DFT results

Cr2SbTe6 [P-31m], (11-20) surface, 3.5 Å film / DFT-PBEsol (remark: not the ground state; doubtful) / degree of spin polarisation around EF: 55.80 %
Cd1 Hg1 Se1 Te3 Zn2 [Cm, monoclinic] / PBEsol+D3 (remark: doubtful: it includes the strain energy of another functional's geometry) / formation enthalpy: -0.23 eV per atom
Cs2 F6 Ga1 Rb1 (110) [Fm-3m, cubic], 6.5 Å film / HISS / conduction band minimum below the vacuum level: 1.23 eV
ordered W0.8Mo0.2C [P-6m2, hexagonal], Ta-on-W substitution (site 1 of 2), 1 in 16 / DFT-PBEsol / ΔE_sub: -0.08 eV
Ag3 Ga2 Sc2 (100) [Cmmm, orthorhombic], 10.3 Å film / HISS (remark: doubtful: the differences between the cells may be largely numerical noise or rounding) / workfunction: 3.84 eV
LaSF [P4/nmm], N substituting for S, 1 in 8 / r2SCAN+D3(BJ)-ATM / calculated widest gap in the density of states around EF: 1.467 eV / calculated energy gap between occupied and unoccupied states: 1.467 eV; vs experimental value: undoped LaSF (P4/nmm): band gap 2.71 eV (powder, diffuse reflectance)
Co5NiB2 [C2] / HISS / total magnetic moment per atom: 1.11 Bohr magnetons per atom
Al1 Co1 Cu5 (100) [I4mm, tetragonal], 6.5 Å film / DFT-PBEsol / average DOS within approximately ±0.2 eV of the Fermi level: 0.638 states/eV per atom / degree of spin polarisation around EF: -44.37 % / maximum spin magnetic moment on a single atom: 1.806 μ_B
Ag1 Ca6 Pd5 [Cmmm, orthorhombic], neutral vacant Ca site (next to 2 Ag, 6 Ca and 6 Pd), 36-atom cell / HSE12s / average DOS within approximately ±0.4 eV of the Fermi level: 0.326 states/eV per atom
Hf1 Pt1 Zn1 [Cmcm, orthorhombic] / DFT-PBEsol / lowest zone-centre optic mode frequency (negative when imaginary): 69.10 cm^-1
F3 In1 Li1 (001) [P-1, triclinic], 13.2 Å film / DFT-PBEsol / specific surface energy: 1.17 J/m^2
Cu2O [Cmcm], (110) surface, 13.1 Å film / HSE12s / E_vac − E_VBM: 6.39 eV; vs experimental value: Cu2O (Pn-3m): ionisation energy 5.4 eV
orthorhombic CuGeO3 [Pmma], sheet, 1 layer / HSE03 (remark: not the ground state) / conduction band minimum below the vacuum level: 4.89 eV
O8 Sb2 Sr1 Zr1 [Cmmm, orthorhombic] / r2SCAN+rVV10 / directional harmonic mean hole mass ⟨1/mh*⟩⁻¹: 2.676 m_e
Bi1 Te4 Tl5 [C2/m, monoclinic] / mTASK / directional harmonic mean hole mass ⟨1/mh*⟩⁻¹: 0.339 m_e
Mg2SnZnO4 [Pmm2], Cu substituting for Zn, 1 in 4 / DFT (LDA) (remark: doubtful: it includes the strain energy of another functional's geometry) / ΔE_sub: 1.82 eV
Co3 Pd2 [P-6m2, hexagonal] / optB88-vdW / average DOS within approximately ±0.4 eV of the Fermi level: 1.136 states/eV per atom / degree of spin polarisation around EF: -58.54 % / maximum spin magnetic moment on a single atom: 1.973 μ_B
Mo4ReS8Se2 [Cm], sheet, 1 layer / rVV10 (remark: doubtful: the average over energy may be far from the value at the Fermi level itself, and can even change the other way) / average DOS within approximately ±0.2 eV of the Fermi level: 0.601 states/eV per atom
Be3 Se4 Zn1 [P-43m, cubic], Ag-on-Zn substitution, 1 in 8 / DFT-HSE06 / calculated widest gap in the density of states around EF: 3.194 eV / calculated energy gap between occupied and unoccupied states: 0.000 eV / total spin moment per cell: 1 μ_B / maximum spin magnetic moment on a single atom: 0.119 μ_B
O1 Sc2 Zr1 (11-20) [P63/mmc, hexagonal], 6.3 Å film / HISS / average DOS within approximately ±0.2 eV of the Fermi level: 0.618 states/eV per atom
S4 Te2 V1 Zr2, Bi-on-Te substitution (next to 2 V and 1 Zr) in a sheet, 1 in 6 / DFT-PBEsol (remark: doubtful) / ΔE_sub: 0.93 eV
Ba3 Pd4 Zn4 (001) [I-43m, cubic], 7.9 Å film / r2SCAN-L / average DOS within approximately ±0.2 eV of the Fermi level: 0.491 states/eV per atom
Cd3 Hg1 S8 Zn4 [Pm, monoclinic], Au-on-Zn substitution (site 1 of 4), 1 in 8 / vdW-DF-cx (remark: doubtful) / total spin moment per cell: 0.337 μ_B / maximum spin magnetic moment on a single atom: 0.088 μ_B
TiSn2PtS8 [P2/m] / optB86b-vdW / average DOS within approximately ±0.4 eV of the Fermi level: 0.218 states/eV per atom